At the phonons at Γ and the response to a field (r2SCAN+U) level, O4WZn2 (#15) shows a static permittivity, as AMSET was given it of 19.6 and a polar phonon's effective energy of 42 meV.

According to r2SCAN+rVV10, marcasite-type OsSb2 has a shear modulus of 101 GPa and a Young's modulus of 246 GPa.

According to DFT (PBEsol), Rh3Sn2Bi (P-62m) has a phonon-limited resistivity at 300 K of 16.8 μΩ cm.

At the r2SCAN+rVV10 level, As3PSr2Th2 (#166) shows a density of 6.44 g/cm³, an energy above competing phases of 5 meV/atom and a cohesive energy of 5.26 eV/atom.

At the r2SCAN meta-GGA level, LN-type O3TiZn shows a density of 5.22 g/cm³, an energy above competing phases of 35 meV/atom and a cohesive energy of 5.56 eV/atom. In the lab, O3TiZn (R-3) shows a density of 5.12 g/cm³ (298 K).

At the r2SCAN meta-GGA level, Cu2GeSTe2 (#44) shows a shear modulus of 26 GPa and a Young's modulus of 69 GPa.

At the r2SCAN meta-GGA level, PtS(11-20) (#180) shows a work function of 5.67 eV.

At the r2SCAN meta-GGA level, CaIr2P2 (#139) shows a volume of 15.6 Å³ per atom. When CaIr2P2 (P3221) is measured, the volume is 17.74 Å³/atom (diffraction).

According to r2SCAN meta-GGA, Ag2ZnSiTe4 (I-42m) (temperature: 300) has a lattice thermal conductivity along c at 300 K by the Boltzmann equation in r2SCAN of 1.06 W/(m K).

At the r2SCAN+rVV10 level, Cd3Cs2Te4 (#72) shows a hole mass in the lightest direction of 0.35 mₑ, a hole mass in the heaviest direction of 2.18 mₑ, a density-of-states mass of the holes of 1.11 mₑ, a holes' distance to the next band at their edge of 0.12 eV, a holes' least distance to the next band, among the states near their edge of 0.03 eV and a distance from the holes' edge to the other spin's of 0.00 eV.

At the Meep, on r2SCAN level, As4InY3 (#221) shows a wire-grid extinction ratio at 365 nm of 31.3 dB and a wire-grid transmittance at 365 nm of 65 %.

At the r2SCAN+U level, monoclinic wolframite-type CuO4W shows a largest atomic moment of 0.74 μB, a magnetisation of 0.00 T and a lead of parallel spins over the best other order of -9 meV per magnetic atom. When CuO4W (triclinic cuproscheelite, P-1) is measured, the ordered moment is 0.67 μB (for Cu).

According to r2SCAN meta-GGA, AsB(11-20) (#186) has a surface energy of 1.46 J/m².

At the r2SCAN meta-GGA level, ZrNb6 (R-3) shows a logarithmic mean energy of the phonons that couple in r2SCAN of 7.4 meV, a London penetration depth without defects in r2SCAN of 57 nm, a coherence length without defects in r2SCAN of 6 nm, a spread of the superconducting gap over the Fermi surface in r2SCAN of 16 % and a product of λ and the phonons' mean square energy in r2SCAN of 373 meV².

At the Boltzmann equation in the hybrid HSE06 level, Cr2O5Si (#2) (temperature: 600) shows a mean width of the phonons, as a share of their frequency, at 600 K by the Boltzmann equation in HSE06 of 1.47 % and a share of the lattice thermal conductivity that is tunnelling between modes at 600 K by the Boltzmann equation in HSE06 of 5.33 %.

According to r2SCAN+rVV10, OZn (#129) has an electrons' distance to the next band at their edge of 3.60 eV, a holes' least distance to the next band, among the states near their edge of 0.92 eV, a hole mass in the lightest direction of 0.34 mₑ, a hole mass in the heaviest direction of 2.84 mₑ, a distance from the holes' edge to the other spin's of 0.00 eV and a holes' distance to the next band at their edge of 1.14 eV. In experiments on OZn (wurtzite, P63mc), the hole mass is 0.59 m_e.